Computed values

At the DFT (r2SCAN) level, rhombohedral TiV2NiSi2 (R-3m) (-4.5% equibiaxial strain in (0001)) (remark: doubtful: the average over energy may be far from the value at the Fermi level itself, and can even change the other way) shows a density of states within about 0.2 eV of the Fermi level of 0.808 states/eV per atom.

According to hybrid DFT (HSE06), Al2B3N5 (I-4m2) has a theoretical smallest direct gap of 4.658 eV.

According to PET-MAD-S 1.6 (machine-learned potential), monoclinic LiBi4Nb3O14 (C2/c) has a volume of 14 Å³ per atom. As measured, it has a volume of 13.56 Å³/atom (293 K, diffraction).

According to DFT (PBEsol), tetragonal Y2Mn3CoPb4 (P-4m2) (remark: not the ground state) has a theoretical band gap of 0.0 eV.